Computed values

At the r2SCAN level, triclinic Zr2VCo2Cu in P-1 shows a volume of 14.5 A^3/atom. At the r2SCAN level, tetragonal HfPdMn in I4mm (remark: not the ground state) shows a volume of 16.9 A^3/atom. At the HSE06+BSE level, cubic Li3AsO4 in P-43n (+3% biaxial strain in the (001) plane) shows a ground-state direct-exciton binding energy of 1.062 eV, a reflectivity R(λ = 589 nm) of 7.824 % and a refractive index at 589 nm of 1.777. According to r2SCAN+D3(BJ), gray As in R-3m (at 0.5 GPa) has an a of 3.754 Å, a calculated density of 5.836 g cm⁻³, a ⟨dNN⟩ of 2.512 Å, a smallest first-neighbour distance of arsenic of 2.512 Å, a longest As bond length in the first coordination shell of 2.512 Å and a volume change of -1.597 %. When As (A7, R-3m) at ambient pressure is measured, a = 3.77, c = 10.57 Å (298 K). When As (trigonal, R-3m) at ambient pressure is measured, the density is 5.7 g/cm³ (native mineral). According to r2SCAN, tetragonal Ce3Ni2B2N3 in I4/mmm (-0.5% biaxial strain in the (001) plane) has a volume of 12.7 A^3/atom. In the lab, unstrained Ce3Ni2B2N3 (I4/mmm) shows a volume of 13.01 Å³/atom (diffraction). According to MACE-MPA-0 (machine-learned potential), TaCoIr in Pmmm has a volume of 14.2 A^3/atom. At the PBEsol level, CuZr in Pm-3m shows a volume of 16.8 A^3/atom. According to HSE06, orthorhombic IrSbTe in Pmn2_1 has a calculated electronic band gap of 0.42 eV. According to MACE-MPA-0 (machine-learned potential), rhombohedral CdLa2MnO6 in R3 (R3 order with 71% unlike pairs) has an E − E(R-3 ordering) of 120.4 meV/atom. At the rev-vdW-DF2 level, Hf2SnS6 in P-3m1 shows a hole conductivity effective mass (directional harmonic mean) of 0.779 m₀. At the MACE-MPA-0 (machine-learned potential) level, SrPtCuGe2 in I-4m2 shows a softest optical mode frequency at q = 0 (negative if unstable) of 21.82 cm-1. According to HSE06, ZnInGeN3 in Cc has a CBM effective mass of 0.17 m₀. According to AM05, cubic Co2Si in Fm-3m has a magnetic moment per atom of 0.20 μB per atom. According to r2SCAN, hexagonal CsNbCl3 in P6_3/mmc (remark: doubtful: the cells may be in different spin or electronic states, so their differences needn't come from the stated change) has a volume of 27.8 A^3/atom. At the PBEsol level, rhombohedral LaTi2FeO6 in R3 shows an electronic DOS in a window of about ±0.2 eV centered on the Fermi energy of 0.613 states/eV per atom, a spin polarization near the Fermi level of -87.90 % and a largest local spin magnetic moment μ_spin of 3.408 μ_B. At the HSE06 level, tetragonal LaNiSi in I4_1md (on the lattice of SmNiSi) shows an electronic DOS in a window of about ±0.2 eV centered on the Fermi energy of 0.502 states/eV per atom. According to PET-OMat-S (machine-learned potential), KZn4Bi3 in P4/mmm has a second-order elastic constant C11 of 33.93 GPa, a second-order elastic constant C12 of 4.01 GPa, a second-order elastic constant C13 of 13.51 GPa, a second-order elastic constant C33 of 19.78 GPa and a second-order elastic constant C44 of -10.31 GPa. According to v2-sregTM, orthorhombic Ti5Al in Cmmm (+1.6% biaxial strain in the (001) plane) (remark: doubtful: the average over energy may be far from the value at the Fermi level itself, and can even change the other way) has an electronic DOS in a window of about ±0.2 eV centered on the Fermi energy of 1.266 states/eV per atom. According to vdW-DF-C09, AgZn2InSe4 in Pm has a formation enthalpy of -0.42 eV atom⁻¹. At the PBEsol level, monoclinic Fe9CoPt2 in C2/m (+4.5% biaxial strain in the (001) plane, other dimensions held) shows a magnetic moment per atom of 2.32 μB per atom. At the HSE06 level, monoclinic Co2Ni2CuRu2 in Pm shows an electronic DOS in a window of about ±0.4 eV centered on the Fermi energy of 0.374 states/eV per atom, a spin polarization near the Fermi level of -15.24 % and a largest local spin magnetic moment μ_spin of 2.201 μ_B. At the r2SCAN-L level, trigonal Co2ScO6 in P-31m shows an electronic DOS in a window of about ±0.2 eV centered on the Fermi energy of 0.533 states/eV per atom, a spin polarization near the Fermi level of -99.31 % and a largest local spin magnetic moment μ_spin of 0.750 μ_B. At the PET-OMat-S (machine-learned potential) level, BaNbB4 in P6/mmm shows a formation enthalpy of -0.24 eV atom⁻¹. At the optB88-vdW level, monoclinic SnPtS4 in P2/m shows a formation enthalpy of -0.67 eV atom⁻¹. According to BEEF-vdW, monoclinic TlHCl2 in P2_1/m (remark: doubtful: it relaxed to a cell whose proportions differ from the given one's by over 8%) has a softest optical mode frequency at q = 0 (negative if unstable) of 20.03 cm-1. At the r2SCAN level, tetragonal FeTi2BiO6 in I4mm (on the lattice of ScTi2BiO6) shows an electronic DOS in a window of about ±0.2 eV centered on the Fermi energy of 0.256 states/eV per atom, a spin polarization near the Fermi level of 84.20 % and a largest local spin magnetic moment μ_spin of 3.621 μ_B. According to r2SCAN+D3(BJ), TiPtTe4 in P2/m (at 6 GPa) has a calculated electronic band gap of 0.00 eV. At the EAM (force field) level, tetragonal NiPt3 in P4/nmm shows a volume of 13.8 A^3/atom. At the PBEsol level, monoclinic Nb3Co2Rh in Cm (at 12 GPa) shows a volume of 13.6 A^3/atom. At the rMS-RPBEl level, cubic MnRuRhGe in F-43m shows a calculated electronic band gap of 0.00 eV. According to r2SCAN, cubic Zn3CuS4 in P-43m (+1% uniaxial strain along [111]) has an a of 5.343 Å, a calculated density of 4.224 g cm⁻³, a ⟨dNN⟩ of 2.296 Å, a smallest first-neighbour distance of sulfur of 2.278 Å, a longest S bond length in the first coordination shell of 2.329 Å and an average transverse strain of -0.295 %. At the PET-OMat-S (machine-learned potential) level, tetragonal Ti6In2N in P4/mmm shows a formation enthalpy of -0.56 eV atom⁻¹.